Calculated properties

1. FeMnNi [P3m1]: r²SCAN volume 10.3 Å³ per atom
2. Na2ZnO2 [Ibam]: MACE-MPA-0 (machine-learned potential) volume 13.9 Å³ per atom
3. TaMo2 [Fmmm], +0.75% biaxial strain in the (001) plane: MACE-MPA-0 (machine-learned potential) volume 16.6 Å³ per atom
4. Ag<sub>3</sub>Al<sub>5</sub> [P4/mmm], +1% biaxial strain in the (001) plane: PET-OMAD-S (machine-learned potential) volume 16.4 Å³ per atom
5. VPt3SSe7 [P3m1]: rev-vdW-DF2 volume 20.5 Å³ per atom
6. InNi<sub>2</sub>Sb [Pmma]: GGA-PBE volume 17.6 Å³ per atom
7. Cd<sub>3</sub>S<sub>4</sub>Zn [P3m1], +1.2% biaxial strain in the (0001) plane: DFT-LDA volume 22.7 Å³ per atom
8. 2H-copper(I) aluminate: MACE-MPA-0 (machine-learned potential) volume 10.3 Å³ per atom [measured: volume 9.99 Å³/atom (diffraction)]
9. Pb3S2Se [P3m1], at 4 GPa: MACE-MPA-0 (machine-learned potential) volume 31.1 Å³ per atom
10. RuWCN [P-6m2]: GGA-PBEsol volume 10.0 Å³ per atom
11. titania [P3<sub>1</sub>21]: MACE-MPA-0 (machine-learned potential) volume 19.7 Å³ per atom [measured: TiO2 (P42/mnm): volume 10.39 Å³/atom (300 K, diffraction)]
12. AsGa<sub>4</sub>P<sub>3</sub> [Pmm2]: DFT-LDA volume 20.2 Å³ per atom
13. Ge<sub>3</sub>Ni<sub>4</sub>Pt<sub>4</sub>Si<sub>5</sub> [Pm], +1.2% uniaxial strain along [010]: PET-OMat-S (machine-learned potential) volume 14.4 Å³ per atom
14. monoclinic GeBiSbTe4 [C2/m], -0.5% (010) biaxial strain: GGA-PBEsol volume 29.4 Å³ per atom
15. Si<sub>11</sub>Sn [Cm]: GGA-PBEsol volume 21.1 Å³ per atom
16. GaO<sub>3</sub>Sc [P6<sub>3</sub>/mmc]: GGA-PBEsol volume 11.6 Å³ per atom
17. Mo<sub>3</sub>S<sub>8</sub>W [Imm2]: DFT-LDA volume 16.9 Å³ per atom
18. GaMg<sub>6</sub>Sn [P4/mmm]: SevenNet-0 (machine-learned potential) volume 21.7 Å³ per atom
19. MoN<sub>3</sub>W<sub>2</sub> [P-6m2]: r²SCAN volume 10.2 Å³ per atom
20. low quartz (silicon dioxide): WC volume 13.0 Å³ per atom [measured: volume 12.55 Å³/atom (diffraction)]
21. HfZr2CN2 [C2], +3.6% uniaxial strain along [010]: GGA-PBE volume 12.5 Å³ per atom
22. GaInSb<sub>2</sub> [F-43m]: PET-MAD-S 1.6 (machine-learned potential) volume 32.0 Å³ per atom
23. marcasite-type ruthenium diarsenide, at 8 GPa: MACE-MPA-0 (machine-learned potential) volume 16.4 Å³ per atom [measured: RuAs2 (Pnnm) at ambient pressure: volume 16.61 Å³/atom (diffraction)]
24. HfN<sub>2</sub>V [P-6m2], +1.2% biaxial strain in the (0001) plane: GGA-PBEsol volume 10.0 Å³ per atom